Simulation summary

compound & symmetry & method & result & measured \\
\hline
Sc3BiN & Pm-3m & rev-vdW-DF2 & ΔEf -1.1 eV per atom & - \\
L12 MnPt3 & Pm-3m & BLYP & mean atomic volume 16 Å³ per atom & volume 14.83 Å³/atom (diffraction) \\